First-principles data

compound & symmetry & case & functional & remark & result & lab value \\
\hline
rhombohedral mercury chromium fluoride (HgCrF$_6$) & R$\bar{3}$, no. 148 & - & HSE06 & - & computed electronic band gap 3.12 eV & - \\
AcSCl & F-43m & - & PBEsol & - & lowest zone-center optical phonon frequency (negative if imaginary) 158.8 cm^-1; mean electronic dielectric constant ε$_∞$ 4.860; long-wavelength refractive index n$_∞$ averaged over polarisation directions 2.205; signed birefringence (n$_ε$ − n$_ω$) 0.000 & - \\
hexagonal tungsten & P6/mmm, no. 191 & - & LDA & - & atomic volume 15.8 A^3/atom & W (Im-3m): volume 15.85 Å³/atom (298 K, diffraction) \\
Lu2AlGaN4 & C2/m & - & SCAN & - & computed electronic band gap 1.42 eV & - \\
trigonal lithium calcium zinc fluoride (LiCaZnF$_6$) & P312, no. 149 & - & revTPSS & doubtful: a missing or small moment may come from starting with too little spin, or none & DOS near E$_F$ (about ±0.2 eV) 1.040 states/eV per atom & - \\
orthorhombic NbRuPdCu intermetallic & Pmmm, no. 47 & - & HSE06 & - & DOS near E$_F$ (about ±0.2 eV) 0.178 states/eV per atom; avg. Fermi velocity v$_F$ 5.434 10⁵ m/s; polycrystalline shear modulus in the Voigt-Reuss-Hill approximation 99.14 GPa; VRH Young's modulus 259.5 GPa; Poisson's ratio (Voigt–Reuss–Hill average) 0.309; polycrystalline longitudinal sound velocity 5.797 km/s & - \\
orthorhombic TaIrRhNi intermetallic & Pmmm, no. 47 & - & r²SCAN+rVV10 & - & ΔE$_f$ -0.56 eV atom⁻¹ & - \\
YHfRuIr & I4/mmm & - & PBEsol & - & atomic volume 18.0 A^3/atom & - \\
Ba2MgCdPt4In2 & C222 & - & HSE06 & - & polycrystalline longitudinal sound velocity 3.207 km/s; aggregate shear-wave velocity V$_S$ 1.434 km/s; Debye characteristic temperature from elastic data 167.4 K & - \\
tetragonal Ba$_2$SH$_2$ & I4/mmm, no. 139 & - & r2SCAN & - & ΔE$_f$ -1.29 eV atom⁻¹ & - \\
SnTiMoS5Se & Cm & - & TASK & - & DOS near E$_F$ (about ±0.4 eV) 0.406 states/eV per atom & - \\
orthorhombic AlCoIrNi intermetallic & Pmmm, no. 47 & - & r2SCAN & - & DOS near E$_F$ (about ±0.2 eV) 0.683 states/eV per atom; avg. Fermi velocity v$_F$ 3.627 10⁵ m/s; degree of spin polarisation around E$_F$ -32.32 %; maximum local spin moment 1.832 μ_B & - \\
tetragonal Zr$_4$PtGa intermetallic & I422, no. 97 & - & MS-PBEl & - & DOS near E$_F$ (about ±0.2 eV) 1.025 states/eV per atom & - \\
tetragonal barium chromium nickel arsenide (BaCrNiAs$_2$) & I$\bar{4}$m2, no. 119 & P = 16 GPa & vdW-DF-cx & - & net magnetic moment μ 0.36 μ_B/atom & - \\
monoclinic ordered Ga$_{0.25}$Al$_{0.75}$As$_{0.5}$P$_{0.25}$Sb$_{0.25}$ & Pm, no. 6 & -0.5% biaxial strain parallel to (001) & r2SCAN & - & E(ε) − E(0) 0.598 meV atom⁻¹; half-trace of the in-plane stress tensor (compression negative) -0.813 GPa & - \\
orthorhombic manganese iron silicide (Mn$_2$FeSi) & Pmmm, no. 47 & - & PET-OMat-S (machine-learned potential) & - & K$_0$ 219 GPa & - \\
cubic lithium cesium sulfate & F$\bar{4}$3m, no. 216 & at the lattice parameters of CsLiSeO$_4$ & v2-sregTM & - & computed lowest direct bandgap 4.923 eV & - \\
tetragonal Au$_2$InSn intermetallic & I$\bar{4}$m2, no. 119 & at the lattice parameters of Au$_2$PdSn & PBEsol & - & avg. NN distance r$_{NN}$ 2.906 Å; average distance from the In site to its 12 nearest neighbors 2.909 Å & - \\
MgBeZn2Te4 & R3m & - & LDA+U & - & atomic volume 26.6 A^3/atom & - \\
rhombohedral Au$_2$CuSn intermetallic & R3m, no. 160 & - & rev-vdW-DF2 & - & ΔE$_f$ -0.03 eV atom⁻¹ & - \\
chalcopyrite magnesium silicon phosphide & - & under uniaxial strain of +2% in the [110] direction & HSE06 & - & computed electronic band gap 1.89 eV & unstrained MgSiP2 (chalcopyrite, I-42d): band gap 2.03 eV \\
tetragonal scandium hafnium zinc nitride (Sc$_2$HfZnN) & P4/mmm, no. 123 & - & PBEsol & - & atomic volume 16.3 A^3/atom & - \\
orthorhombic tantalum tungsten molybdenum arsenide (TaWMo$_2$As$_4$) & Pmm2, no. 25 & at the lattice parameters of TaWMo$_2$P$_4$ & r2SCAN & - & computed electronic band gap 0.00 eV & - \\
orthorhombic magnesium cadmium selenide (MgCd$_2$Se$_3$) & Cmc2$_1$, no. 36 & +2% biaxial strain parallel to (001) & WC & - & lowest zone-center optical phonon frequency (negative if imaginary) 36.08 cm^-1 & - \\
tetragonal zirconium dioxide & P4$_2$/nmc, no. 137 & +1% biaxial strain parallel to (100) & evGW0@PBEsol & - & computed electronic band gap 5.97 eV & unstrained ZrO2 (tetragonal, P42/nmc): band gap 5.8 eV \\
inverse Heusler Fe$_2$NiSi & - & - & PBEsol & - & DOS near E$_F$ (about ±0.2 eV) 0.991 states/eV per atom; avg. Fermi velocity v$_F$ 2.784 10⁵ m/s; degree of spin polarisation around E$_F$ -50.70 %; maximum local spin moment 2.511 μ_B & - \\
rhombohedral CdGa$_4$P$_4$Se & R3m, no. 160 & +1% strain along [0001], no Poisson relaxation & PBEsol & without LO-TO splitting & highest phonon wavenumber at q = 0 (without LO–TO splitting) 362 cm^-1 & - \\
trigonal Zr$_3$SSe$_5$ & P3m1, no. 156 & - & PET-OMat-S+D3(BJ) (machine-learned potential) & - & lowest zone-center optical phonon frequency (negative if imaginary) 27.36 cm^-1 & - \\
Mn2PtB2 & Cmmm & - & r2SCAN & without LO-TO splitting & highest phonon wavenumber at q = 0 (without LO–TO splitting) 812 cm^-1 & - \\
Mg4Hg3O7 & I4/mmm & - & r2SCAN & - & DOS near E$_F$ (about ±0.4 eV) 0.075 states/eV per atom & - \\
orthorhombic rubidium copper hafnium sulfide (Rb$_2$Cu$_2$HfS$_4$) & C222, no. 21 & - & HISS+SOC & - & computed lowest direct bandgap 4.058 eV & - \\
Na4AuIBrCl & P2/m & - & HSE06 & - & computed electronic band gap 2.86 eV & - \\